Simulation summary

LaYAg2Sn2 in P3m1, #156 by r2SCAN -> number of 5d electrons per lanthanum atom in filled states 2.2, mean energy of the filled lanthanum 5d states measured from the Fermi level -2.38 eV, number of 4f electrons per lanthanum atom in filled states 0.1, mean energy of the filled lanthanum 4f states measured from the Fermi level -1.85 eV, number of 4d electrons per yttrium atom in filled states 2.0, mean energy of the filled yttrium 4d states measured from the Fermi level -2.54 eV
C10H28Cl2N2O2S2 in P-1, #2 by r²SCAN+rVV10 -> effective mass of electrons 2.00 m0
indium in R-3m, #166 by r2SCAN -> plasma frequency 9.76 eV, rms Fermi velocity ⟨v_F²⟩^(1/2) 14.7 ×10⁵ m/s, ρ·λ 8.01 ×10⁻¹⁶ Ω m², lowest plasma frequency ω_p 9.51 eV, plasma frequency along the direction where it is highest 10.22 eV, ρλ along the most favorable axis 7.50 ×10⁻¹⁶ Ω m²; vs expt.: In (I4/mmm): plasma energy 10.9 eV (unrestricted Drude plus two-Lorentz fit)
Y2Co2Cu in C2/c by r2SCAN -> number of 4d electrons per yttrium atom in filled states 2.2, mean energy of the filled yttrium 4d states measured from the Fermi level -2.11 eV, number of 3d electrons per cobalt atom in filled states 7.9, mean energy of the filled cobalt 3d states measured from the Fermi level -1.97 eV, number of 3d electrons per copper atom in filled states 9.7, mean energy of the filled copper 3d states measured from the Fermi level -3.26 eV
BaAg3F6 in Cmmm by r2SCAN -> splitting between the top valence band and the next same-spin band 0.04 eV
Sc5Zr4N10 in C2/m, #12 by r2SCAN -> electronic density of states at the Fermi level N(E_F) 0.12 per eV per atom
Ca8In2SiN4 in Ibam, #72 by r2SCAN -> electron effective mass along [010] 0.80 m0, effective mass of electrons along the crystallographic c axis 0.98 m0, effective electron mass in the a direction 1.1 m0
Ba2SrIn2O6 in I4/mmm, #139 by r2SCAN -> energy spacing of the two uppermost valence bands 0.06 eV